Task: estimate the rev-vdW-DF2 result for CdCl2-type NiCl2.
Answer: enthalpy of formation -0.78 eV atom⁻¹
In experiments on it, the formation enthalpy is -305.5 kJ/mol, or -1.055 eV/atom (CdCl2 type).

Q: What does B3LYP give for Th3P4-type La3S4?
A: The enthalpy of formation is -2.38 eV atom⁻¹.
Measurements on La3S4 (I-43d) find a formation enthalpy of -2.48 eV/atom (298 K).

Task: estimate the vdW-DF3-opt2 result for Sr2Bi2O5 (space group Pnma).
Answer: enthalpy of formation -2.13 eV atom⁻¹

Task: estimate the r2SCAN0 result for NiLa3 (space group Pnma).
Answer: enthalpy of formation -0.16 eV atom⁻¹
In experiments on it, the formation enthalpy is -52.1 kJ/mol.

Task: estimate the HSE06+D3 result for SrHI3O9 (space group P21/c).
Answer: enthalpy of formation -0.86 eV atom⁻¹

Q: What does revTPSS give for CeRu4P12 (space group Im-3)?
A: The enthalpy of formation is -0.68 eV atom⁻¹.

Q: What does optB88-vdW give for gamma-tungsten oxide (W18O49)?
A: The enthalpy of formation is -2.38 eV atom⁻¹.
When W18O49 (P2/m) is measured, the formation enthalpy is -13800 kJ/mol (monoclinic).

Q: What does vdW-DF-cx give for orthorhombic Fe2CuS3?
A: The enthalpy of formation is -0.39 eV atom⁻¹.

Q: What does DFT-HSE06 give for Y5Pb3 (space group P63/mcm)?
A: The enthalpy of formation is -0.74 eV atom⁻¹.
Experimentally, it has a formation enthalpy of -535.2 kJ/mol (direct isoperibol calorimetry).

Task: estimate the B3LYP result for α-Al2SrO4.
Answer: enthalpy of formation -3.45 eV atom⁻¹
Experimentally, it has a formation enthalpy of -2325 kJ/mol (298 K, Barin's thermochemical tables).

Q: What does MS2 give for Na2In2SiS6 (space group Cc)?
A: The enthalpy of formation is -0.92 eV atom⁻¹.

Task: estimate the revTPSS result for A15 GaCr3 (space group Pm-3n).
Answer: enthalpy of formation -0.07 eV atom⁻¹
In experiments on it, the formation enthalpy is -47.1 kJ/mol, or -0.122 eV per atom (give or take 0.019, by high-temperature direct synthesis calorimetry).

Task: estimate the PET-OMat (a learned potential that was trained on PBE), at its own relaxed structure and not DFT's result for Al2BeO4 (space group Pnma).
Answer: enthalpy of formation -2.96 eV atom⁻¹
Measurements on it find a formation enthalpy of -2301 kJ/mol (298 K, Kubaschewski's thermochemical tables).

Task: estimate the DFT-PBEsol result for C15 Al2Sc (space group Fd-3m).
Answer: enthalpy of formation -0.49 eV atom⁻¹
In experiments on Al2Sc (Fd-3m), the formation enthalpy is -141.6 kJ/mol (reaction calorimetry).

Task: estimate the BEEF-vdW result for ZrB12 (space group Fm-3m).
Answer: enthalpy of formation -0.23 eV atom⁻¹

Task: estimate the DFT-PBEsol result for Ga3Pr3Ge2O10S3 (space group P-62c).
Answer: enthalpy of formation -2.16 eV atom⁻¹

Q: What does r2SCAN+D3 give for δ-NaAsSe2?
A: The enthalpy of formation is -0.65 eV atom⁻¹.

Q: What does DFT-r2SCAN give for MnP-type RhGe?
A: The enthalpy of formation is -0.55 eV atom⁻¹.
As measured, it has a formation enthalpy of -113.8 kJ/mol (direct synthesis calorimetry).

Q: What does LAK give for phenakite-type MoLi2O4?
A: The enthalpy of formation is -2.40 eV atom⁻¹.
Experimentally, it has a formation enthalpy of -1520 kJ/mol (298.15 K, National Bureau of Standards evaluation of thermochemical measurements).

Task: estimate the r2SCAN+rVV10 result for CsSmCdSe3 (space group Cmcm).
Answer: enthalpy of formation -1.61 eV atom⁻¹

Task: estimate the PBE0 result for InP.
Answer: enthalpy of formation -0.36 eV atom⁻¹
When InP (F-43m) is measured, the formation enthalpy is -22 kcal/mol.

Q: What does revTPSS give for InNaO2 (space group R-3m)?
A: The enthalpy of formation is -1.69 eV atom⁻¹.

Task: estimate the revTPSS result for Au2Tm (space group I4/mmm).
Answer: enthalpy of formation -0.86 eV atom⁻¹

Task: estimate the MACE-MPA-0 (a learned potential that was trained on PBE), at its own relaxed structure and not DFT's result for ZnSe.
Answer: enthalpy of formation -0.73 eV atom⁻¹
Measurements on it find a formation enthalpy of -163 kJ/mol (298 K).

Task: estimate the rVV10 result for perovskite ScTbO3.
Answer: enthalpy of formation -3.77 eV atom⁻¹

Q: What does PET-OMATPES (a learned potential that was trained on r2SCAN), at its own relaxed structure and not DFT's give for orthorhombic PbCl2?
A: The enthalpy of formation is -1.38 eV atom⁻¹.
In experiments on PbCl2 (Pnma), the formation enthalpy is -359.4 kJ/mol (298 K).

Task: estimate the r2SCAN0 result for BiKSe2 (space group R-3m).
Answer: enthalpy of formation -0.92 eV atom⁻¹

Task: estimate the RPBE result for Na3As-type Na3Sb.
Answer: enthalpy of formation -0.44 eV atom⁻¹
Experiment gives it a formation enthalpy of -0.52 eV/atom.

Task: estimate the optB88-vdW result for Bi2Ga4O9 (space group Pbam).
Answer: enthalpy of formation -1.81 eV atom⁻¹

Task: estimate the r2SCAN+D3 result for ceria (CeO2).
Answer: enthalpy of formation -3.74 eV atom⁻¹
Measurements on it find a formation enthalpy of -1089.4 kJ/mol (298 K).

Task: estimate the r2SCAN+D4 result for monoclinic Mo2FeBi3O12.
Answer: enthalpy of formation -1.83 eV atom⁻¹

Q: What does DFT-r2SCAN give for C40 TaSi2?
A: The enthalpy of formation is -0.45 eV atom⁻¹.
Experiment gives TaSi2 (P6422) a formation enthalpy of -28 kcal/mol (C40).